Computed values

r²SCAN gives the (010) surface of MnFe2Ga (Immm) (10.0 Å film) a mean density of states in a window of roughly ±0.2 eV centred on E<sub>F</sub> of 0.711 states/eV per atom, a spin polarization near the Fermi level of -46.29 % and a largest single-site spin moment (m<sub>max</sub>) of 4.086 μ_B.
HSE06 gives lithium on the copper site (4-fold site) in ZnCu<sub>5</sub>O<sub>8</sub> (I-4m2, no. 119) (substituted fraction x = 1/10) (remark: doubtful: the run may have ended in a false, metastable or unconverged electronic or spin state) a mean density of states in a window of roughly ±0.4 eV centred on E<sub>F</sub> of 0.198 states/eV per atom and a spin polarization near the Fermi level of -32.53 %.
r²SCAN predicts that the (010) surface of Ru3Co2Cu (Amm2) (5.2 Å film) (remark: doubtful) has an electron work function of 4.4 eV.
MACE-MPA-0 (machine-learned potential) gives neutral silicon on the cobalt site in CoSrSi (P4/nmm, no. 129) (24-atom simulation cell, with respect to the elemental phases) a formation enthalpy of 1.0 eV.
HSE06 predicts that In<sub>8</sub>Au<sub>2</sub>Ir<sub>2</sub>Ca<sub>3</sub>Sr (Cm, no. 8) has a calculated energy band gap of 0.0 eV.
LDA predicts that a free-standing 2D crystal of ZrTeS<sub>4</sub> (C2/m, no. 12) (1 layer thick) (remark: doubtful) has a conduction-band effective mass of 0.18 m_0.
PBEsol gives cadmium on the gold site (7-fold site) in Bi<sub>2</sub>SnAu<sub>2</sub> (P-1, no. 2) (substituted fraction x = 1/12) a cell parameter a of 4.115 Å, a b lattice parameter of 5.934 Å, a c of 10.57 Å, an avg. dopant–NN distance (7 neighbors) of 3.065 Å and a volumetric strain based on volume per atom of -1.213 %.
N12 predicts that rutile PbO<sub>2</sub> (100) (12.5-Å-thick slab) has a surface formation energy of 0.7 J/m².
HSE06 gives a neutral tellurium-site vacancy in a sheet of AlGeTe<sub>3</sub> (periodic cell with 40 atoms) an ionization energy of 5.7 eV.
BLYP predicts that TaAsTe (001) (Immm, no. 71) (12.9-Å-thick slab) has an electron work function of 4.5 eV.
r²SCAN gives RuTi<sub>3</sub> (010) (Immm, no. 71) (6.7-Å-thick slab) a surface formation energy of 2.3 J/m².
PBEsol predicts that Al10As3P5Sb2 (Pm) has an avg. distance from As to its 6 NNs of 2.584 Å and an avg. distance from P to its 6 NNs of 2.540 Å.
r²SCAN gives AuPdZr<sub>4</sub> (110) (P4/mmm, no. 123) (4.7-Å-thick slab) an electron work function of 3.9 eV.
r²SCAN predicts that Co<sub>2</sub>Mo<sub>4</sub>Nb<sub>5</sub>Ti (I4mm, no. 107) has a volume of 16 Å^3/atom.
SevenNet-0+D3(BJ) (machine-learned potential) predicts that Nb3VO10 (P1) has a volume of 12 Å^3/atom.
PBEsol+U gives the (001) surface of scheelite-type ScVO4 (I41/a) (7.9 Å film) an ionization energy of 7.8 eV.
HSE06 gives CdYCsBr<sub>6</sub> (11-20) (P312, no. 149) (3.6-Å-thick slab) an electron affinity (EA) of 2.5 eV.
HSE06 predicts that a (010) surface slab of AuAsTe (~8 Å thick, indexed on the ordered crystal's axes) has a mean density of states in a window of roughly ±0.2 eV centred on E<sub>F</sub> of 0.259 states/eV per atom.
LDA predicts that AlPd<sub>8</sub>Fe<sub>2</sub> (100) (C2/m, no. 12) (19.8-Å-thick slab) has a mean density of states in a window of roughly ±0.2 eV centred on E<sub>F</sub> of 0.686 states/eV per atom, a spin polarization near the Fermi level of -54.98 % and a largest single-site spin moment (m<sub>max</sub>) of 3.440 μ_B.
LDA gives hexagonal Pt<sub>3</sub>U a mean density of states in a window of roughly ±0.2 eV centred on E<sub>F</sub> of 1.883 states/eV per atom, a spin polarization near the Fermi level of 66.38 % and a largest single-site spin moment (m<sub>max</sub>) of 1.042 μ_B. In the lab, Pt3U (P63/mmc) shows an ordered moment of 0.018 μB (for U, at the superconducting transition, by neutron diffraction, on a single crystal).
r²SCAN predicts that In<sub>4</sub>MnMgSe<sub>8</sub> (R3m, no. 160) has a mean density of states in a window of roughly ±0.4 eV centred on E<sub>F</sub> of 0.098 states/eV per atom, a spin polarization near the Fermi level of 89.91 % and a largest single-site spin moment (m<sub>max</sub>) of 4.351 μ_B.
HSE06 predicts that copper on the ruthenium site (next to 1 In, 7 Nb and 6 Ru) in InRu<sub>4</sub>Nb<sub>3</sub> (R-3m, no. 166) (substituted fraction x = 1/16) has a mean density of states in a window of roughly ±0.4 eV centred on E<sub>F</sub> of 0.355 states/eV per atom.
MACE-MPA-0 (machine-learned potential) predicts that Hg<sub>2</sub>CdTe<sub>3</sub> (Cc, no. 9) has a heat of formation of -0.3 eV per atom.
r²SCAN predicts that the (001) surface of In2O3 (C2/m) (13.2 Å film) has an average nearest-neighbor distance of 2.127 Å, a film thickness t from the outermost nuclear positions of 11.07 Å and a minimum atomic pair distance r<sub>min</sub> of 2.066 Å.